trigonal Ni$_2$AlRu$_3$ (space group P3m1, no. 156) | HSE06 (remark: without LO-TO splitting) | highest Γ-point phonon frequency: 380 cm^-1
WVRu6 (space group P-6m2) | PET-MAD-S 1.6 (machine-learned potential) (remark: without LO-TO splitting) | highest Γ-point phonon frequency: 258 cm^-1
tetragonal Ga$_2$AgLiSe$_4$ (space group I$\bar{4}$2m, no. 121) | PBEsol (remark: without LO-TO splitting) | highest Γ-point phonon frequency: 374 cm^-1
chalcopyrite copper gallium disulfide, uniaxial ε_[110] = -3%, ε$_⊥$ = 0 | PET-OMat-S (machine-learned potential) (remark: without LO-TO splitting) | highest Γ-point phonon frequency: 359 cm^-1; vs expt.: unstrained CuGaS2 (chalcopyrite, I-42d): highest zone-centre phonon = 372 cm⁻¹ (Raman spectroscopy)
monoclinic PbSb$_2$O$_6$ (lead metaantimonate) (space group C2/m, no. 12), fixed PbV$_2$O$_6$ cell | PBEsol (remark: without LO-TO splitting) | highest Γ-point phonon frequency: 783 cm^-1
orthorhombic SrBa$_2$O$_3$ (space group Immm, no. 71) | rigid-ion Morse (force field) (remark: without LO-TO splitting) | highest Γ-point phonon frequency: 372 cm^-1
2H-gallium monosulfide | LDA (remark: without LO-TO splitting) | highest Γ-point phonon frequency: 376 cm^-1; vs expt.: highest zone-centre phonon = 359 cm⁻¹ (layered hexagonal, Raman spectroscopy)
NaInSnF6 (space group P312), +0.5% biaxial strain in the (0001) plane | SevenNet-0 (machine-learned potential) (remark: without LO-TO splitting) | highest Γ-point phonon frequency: 511 cm^-1
rhombohedral Ga$_5$P$_2$AsSb$_2$ (space group R3m, no. 160) | PBEsol (remark: without LO-TO splitting) | highest Γ-point phonon frequency: 351 cm^-1
cubic Zn$_4$MoZr (space group F$\bar{4}$3m, no. 216), +1% biaxial (111) strain at constant perpendicular cell length | PBEsol (remark: without LO-TO splitting) | highest Γ-point phonon frequency: 318 cm^-1
wurtzite ZnSe (space group P63mc), +0.5% uniaxial strain along [11-20] | PBEsol (remark: without LO-TO splitting) | highest Γ-point phonon frequency: 214 cm^-1; vs expt.: unstrained ZnSe (zinc blende, F-43m): highest zone-centre phonon = 205 cm⁻¹ (powder, 300 K, Raman scattering)
hexagonal AgCoNb (space group P6$_3$/mmc, no. 194) | MACE-MPA-0 (machine-learned potential) (remark: without LO-TO splitting) | highest Γ-point phonon frequency: 236 cm^-1
hexagonal Si$_5$C (space group P$\bar{6}$m2, no. 187), ε_[1$\bar{1}$00] = -3%, uniaxial | PET-OMAD-S (machine-learned potential) (remark: without LO-TO splitting) | highest Γ-point phonon frequency: 725 cm^-1
cubic CuBC$_4$N$_4$ (copper(I) tetracyanoborate) (space group P$\bar{4}$3m, no. 215), (111)-plane biaxial strain: -2.4% | PBEsol (remark: without LO-TO splitting) | highest Γ-point phonon frequency: 2275 cm^-1
orthorhombic Eu$_2$SeTe (space group Pmmn, no. 59) | PBEsol (remark: without LO-TO splitting) | highest Γ-point phonon frequency: 150 cm^-1
Sr2CN2F2 (space group P-3m1) | SevenNet-l3i5 (machine-learned potential) (remark: without LO-TO splitting) | highest Γ-point phonon frequency: 2135 cm^-1